With DFT-LDA, we obtain for PdTiTe4 [No. 164] (on the lattice of HfPdTe4) a calculated band gap of 0.00 eV.
Measurements on RuS2 (Pa-3) find a smallest direct gap of 1.85 eV. Calculations on pyrite-type RuS2 [No. 205] with hybrid DFT (HSE06) yield a calculated Eg^dir of 1.945 eV.
Calculations on AlTlH4 [No. 140] (+4.5% biaxial strain in the (001) plane, other dimensions held) with PW91 (remark: doubtful: the gap is so narrow that the bands may be inverted) yield a mh* (harmonic average over directions) of 0.417 m_e.
Experimentally, V (bcc, Im-3m) at ambient pressure has a = 3.03 Å and a density of 6.11 g/cm³. Calculations on V [Im-3m] (at 20 GPa) with DFT (PBE) yield a unit cell dimension a of 2.906 Å, a mass per unit volume of 6.895 g/cm^3, an average distance from each atom to its closest neighbor of 2.517 Å, a smallest first-neighbour distance of vanadium of 2.517 Å, a distance from vanadium to the furthest atom in its first coordination sphere of 2.517 Å and a ΔV/V of -8.801 %.
Calculations on ordered MgSe0.8Te0.2 [No. 119] with PET-MAD-S 1.6 (machine-learned potential) yield a bulk modulus K of 45 GPa.
With PBEsol+D3, we obtain for In4Te2SeS [No. 156] a formation energy of -0.40 eV per atom.
Experiment gives unstrained NaNbO3 (Pbcm) a volume of 11.88 Å³/atom (diffraction). Calculations on NaNbO3 [R3m] (+2.4% biaxial strain in the (0001) plane) with DFT (PBE) yield a V/N of 13.2 Å³/atom.
Calculations on TaNb2MoCo8 [R3m] (-1% biaxial strain in the (0001) plane) with DFT (PBEsol) yield a V/N of 11.9 Å³/atom.